Calculated properties

| crystal | symmetry | case | measured | functional | calculated minimum vertical band gap [eV] |
|---|---|---|---|---|---|
| Cd2SeTe | No. 156 | - | - | GGA-PBEsol | 0.279 |
| La2ScAlO6 | No. 87 | - | - | GGA-PBEsol | 3.454 |
| WMoS4 | P-3m1 | -2% biaxial strain in the (0001) plane | unstrained Mo0.5W0.5S2 (alloy, P63/mmc): smallest direct gap = 1.86 eV (300 K, A exciton transition energy, exciton binding not added) | PBE0@PBE | 3.195 |
| MgZn3O4 | No. 8 | +0.5% uniaxial strain along [001] | Mg0.25Zn0.75O (alloy, wurtzite, P63mc): band gap = 3.8 eV (film, 300 K, optical absorption) | HSE06@PBE | 3.116 |
| Sn4S7Se | No. 160 | -0.8% biaxial strain in the (10-10) plane | - | HSE06@PBE | 1.586 |
| MoSSe | No. 187 | +3% uniaxial strain along [11-20], other dimensions held | - | LDA | 0.623 |
| Ge2Si3 | R3m | +1.2% biaxial strain in the (0001) plane | - | GGA-PBEsol | 0.563 |
| SnSiO4 | No. 14 | at 2 GPa | - | GGA-PBEsol | 2.154 |